First-principles data

TiPd<sub>5</sub>P (P4/mmm); vdW-DF-C09; electronic density of states near the Fermi level (within about 0.2 eV): 0.565 states/eV per atom
AgCuGa (P-6m2); HSE; B<sub>0</sub>: 95 GPa
SiCl<sub>4</sub> (I-42m), on the lattice of SiBr4; LDA; lowest optical phonon frequency at Γ (imaginary shown as negative): 23.63 cm^-1
Cd<sub>2</sub>Zn<sub>2</sub>SeTe<sub>3</sub> (P-4m2); GGA-PBEsol; B<sub>0</sub>: 48 GPa
W<sub>2</sub>IrPt (Cmmm); GGA-PBEsol; enthalpy of formation: -0.25 eV atom⁻¹
Cu2O (Pn-3m), +1.5% shear strain between [110] and [001]; r²SCAN (remark: without LO-TO splitting); maximum zone-center phonon frequency (no LO-TO splitting): 648 cm^-1; vs experimental value: unstrained Cu2O (cuprite, Pn-3m): highest zone-centre phonon = 605 cm⁻¹ (single crystal, infrared reflectance with Kramers-Kronig transformation)
MgAu<sub>2</sub>ZnSn (P3m1); PET-MAD-S 1.6 (machine-learned potential); elastic constant C<sub>44</sub>: 7.53 GPa; Poisson's ratio (Voigt–Reuss–Hill average): 0.396; polycrystalline longitudinal sound velocity: 3.055 km/s; transverse wave speed c<sub>T</sub> in a polycrystalline solid: 1.267 km/s; Debye temperature (elastic): 157.6 K
SeOF<sub>2</sub> (P2<sub>1</sub>/m), at 2 GPa; HSE06+D3; longest F bond length in the first coordination shell: 1.756 Å; volume change: -13.72 %
Na<sub>2</sub>UO<sub>4</sub> (I4/mmm); MACE-MPA-0 (machine-learned potential); enthalpy of formation: -2.72 eV atom⁻¹; vs experimental value: Na2UO4 (α, Pbam): formation enthalpy = -1892.4 kJ/mol, or -2.8019 eV/atom (298.15 K, solution calorimetry)
BaMg<sub>4</sub>Ge<sub>2</sub>Si (P4/mmm); GGA-PBEsol; B<sub>0</sub>: 52 GPa
InGaSSe<sub>2</sub> (Cc), -0.5% biaxial strain in the (010) plane; HSE; calculated band gap E<sub>g</sub>: 2.10 eV
Ba<sub>2</sub>AuIn<sub>3</sub> (Cm); PBEsol+D3(BJ) (remark: doubtful: it includes the strain energy of another functional's geometry); enthalpy of formation: -0.54 eV atom⁻¹
YScN<sub>2</sub> (Pmmn); r²SCAN; lowest optical phonon frequency at Γ (imaginary shown as negative): 138.8 cm^-1
Pd<sub>3</sub>PtAu<sub>2</sub>In<sub>6</sub> (Immm); LDA; electronic density of states near the Fermi level (within about 0.4 eV): 0.283 states/eV per atom
FeB (Cmcm), +6.75% shear strain between [100] and [001]; BEEF-vdW; magnetic moment: 0.77 μB/atom; vs experimental value: unstrained FeB (FeB type, Pnma): saturation moment per atom = 0.56 μB (bulk magnetic measurements)
CsRb<sub>7</sub>Te<sub>4</sub> (Pm); HSE; calculated band gap E<sub>g</sub>: 2.50 eV